Within SevenNet-0 (machine-learned potential), hexagonal CsRbY₂Se₄ in P6̄m2, no. 187 is found to have a shear modulus (VRH average) of 16.35 GPa, a Young's modulus (Voigt–Reuss–Hill average) of 42.14 GPa, a second-order elastic constant C11 of 55.46 GPa, a second-order elastic constant C12 of 22.88 GPa, a second-order elastic constant C13 of 21.40 GPa and a second-order elastic constant C33 of 56.38 GPa. Within HSEsol, a (112̄0) slab of rhombohedral Zn₅Se₃Te₂ in R3m, no. 160 (film thickness 8.2 Å) is found to have a calculated energy band gap of 2.6 eV. A Se atom occupying a N lattice site (3-fold site) in orthorhombic P₄N₆O in Pnnm, no. 58 (sublattice concentration 1/24) was studied in DFT (PBEsol), where its total spin moment per cell equals 1 Bohr magnetons and its largest atomic spin magnetic moment equals 0.180 Bohr magnetons. When VNi3 (I4/mmm) is measured, the volume is 11.31 Å³/atom (diffraction). VNi3 in P63/mmc was studied in MACE-MPA-0 (machine-learned potential), where its atomic volume equals 11 Å³/atom. Within TM, a Rh atom occupying a Ti lattice site in rhombohedral Ti₃Ni₄ in R3̄, no. 148 (sublattice concentration 1/12) (remark: doubtful: it includes the strain energy of another functional's geometry) is found to have a substitution energy of 0.4 eV. Within DFT (PBEsol), the neutral Fe vacancy (site 2 of 3) in monoclinic Li₄NbFe₃O₁₂ in P2, no. 3 (40-atom cell, chemical potentials of the pure elements) (remark: not the ground state) is found to have a defect formation enthalpy ΔH_f of 9.7 eV. Within DFT (PBEsol), a neutral Ge-on-Bi antisite in monoclinic La₆GeBi₂Te₃ in C2/m, no. 12 (simulation box of 36 atoms) is found to have a DOS near E_F (about ±0.4 eV) of 0.367 states/eV per atom. Within DFT (r2SCAN), a (1 0 1) slab of tetragonal Co₂Ni in I4₁/amd, no. 141 (film thickness 10.3 Å) is found to have a DOS near E_F (about ±0.2 eV) of 0.914 states/eV per atom, a spin polarization around the Fermi energy of -62.92 % and a largest atomic spin magnetic moment of 2.087 Bohr magnetons. Within BEEF-vdW, In8Te3Se3S2 in Pm is found to have a calculated largest eigenvalue gap in the neighborhood of the Fermi level of 0.500 eV and a calculated occupied-unoccupied gap of 0.500 eV. A (1 1 0) slab of tetragonal Y₄AgIn in P4/mmm, no. 123 (film thickness 5.0 Å) was studied in HISS, where its calculated energy band gap equals 0.0 eV. Within rVV10, trigonal MnNiCl₆ in P3̄1m, no. 162 is found to have a calculated largest eigenvalue gap in the neighborhood of the Fermi level of 0.690 eV and a calculated occupied-unoccupied gap of 0.690 eV. Within HSEsol, orthorhombic Hf₂TiVO₈ in Imm2, no. 44 is found to have a calculated energy band gap of 2.3 eV. A (1 0 0) slab of tetragonal SrRhZn in P4/nmm, no. 129 (film thickness 4.5 Å) was studied in AM05 (remark: doubtful), where its DOS near E_F (about ±0.2 eV) equals 0.579 states/eV per atom. cubic Mn₄CuS₈ in F4̄3m, no. 216 was studied in hybrid DFT (HSE06) (remark: not the ground state), where its calculated energy band gap equals 0.0 eV. Within hybrid DFT (HSE06), a Bi atom occupying a S lattice site (site 2 of 3) in hexagonal La₃CuSiS₇ in P6₃, no. 173 (sublattice concentration 1/14) is found to have a calculated largest eigenvalue gap in the neighborhood of the Fermi level of 0.864 eV, a calculated occupied-unoccupied gap of 0.366 eV, a total spin moment per cell of 1 Bohr magnetons and a largest atomic spin magnetic moment of 0.314 Bohr magnetons. Within hybrid DFT (HSE06), the (11-20) surface of CoPt2Ni3 in P3m1 (7.9 Å film) is found to have a calculated energy band gap of 0.0 eV. hexagonal TiCoGe in P6₃mc, no. 186 was studied in DFT (r2SCAN), where its DOS near E_F (about ±0.2 eV) equals 0.880 states/eV per atom. Within DFT (PBEsol), a Tl atom occupying an Al lattice site in cubic Mo₃Al₂C in P4₁32, no. 213 (sublattice concentration 1/8) is found to have a DOS near E_F (about ±0.4 eV) of 0.654 states/eV per atom. Au substituting for Sn in fluorite-type PtSn2 in Fm-3m (1 in 16) was studied in hybrid DFT (HSE06), where its DOS near E_F (about ±0.4 eV) equals 0.284 states/eV per atom. Within DFT (r2SCAN), a (0 0 1) slab of monoclinic InTeS in P2₁/c, no. 14 (film thickness 13.2 Å) is found to have an ionisation energy of 5.6 eV. Within hybrid DFT (HSE06), trigonal SrPbTeO₆ in P312, no. 149 is found to have an a of 5.438 Å and a c lattice constant of 5.342 Å. A (112̄0) slab of NiAs-type CoSb in P6₃/mmc, no. 194 (film thickness 3.8 Å) was studied in HISS, where its net magnetic moment μ equals 0.9 μ_B/atom. Within DFT (r2SCAN), monoclinic Mg₂Zn₄Se₄TeS in Cm, no. 8 is found to have a formation energy from the elements of -1.0 eV atom⁻¹. Fe substituting for Mo (next to 8 Mo) in W3Mo5 in Im-3m (1 in 20) was studied in r2SCAN+rVV10 (remark: doubtful), where its total spin moment per cell equals 3.26 Bohr magnetons. Within HISS, a (1 0 0) slab of tetragonal Zr₂TiSi₂ in P4/mbm, no. 127 (film thickness 3.4 Å) (remark: doubtful: it includes the strain energy of another functional's geometry) is found to have a surface formation energy of 2.6 J/m2. A F atom occupying a N lattice site (next to 6 Zr) in tetragonal HfZr₃N₄ in P4/mmm, no. 123 (sublattice concentration 1/16) was studied in HISS, where its DOS near E_F (about ±0.4 eV) equals 0.289 states/eV per atom. Within DFT (r2SCAN), In substituting for Au (5-fold site) in Sr2Au3AgGa4 in C222 (1 in 9) is found to have an a of 6.395 Å, a lattice parameter b of 6.393 Å, a c lattice constant of 10.61 Å, an avg. dopant–NN distance (5 neighbors) of 2.771 Å and an atomic volume change ΔΩ/Ω_0 of 1.439 %. A Bi atom occupying a Ge lattice site in hexagonal GeO₂ (sublattice concentration 1/9) was studied in DFT (r2SCAN), where its substitution energy equals 3.7 eV. Within HISS, a B atom occupying a C lattice site (next to 2 Hf, 3 Ta and 1 V) in monoclinic HfTa₄VC₄ in P2/m, no. 10 (sublattice concentration 1/16) is found to have a DOS near E_F (about ±0.4 eV) of 0.230 states/eV per atom. A slab model of the (100) surface of Co₃Ga (~7 Å thick) was studied in DFT (PBEsol), where its work function equals 4.8 eV. Within HSEsol, a (0 0 1) slab of monoclinic Cs₂PuO₂Cl₄ in C2/m, no. 12 (film thickness 11.8 Å) is found to have a largest atomic spin magnetic moment of 1.679 Bohr magnetons. Ti substituting for Sn in Cu3Sn in P63/mmc (1 in 6) was studied in hybrid DFT (HSE06), where its DOS near E_F (about ±0.4 eV) equals 0.283 states/eV per atom.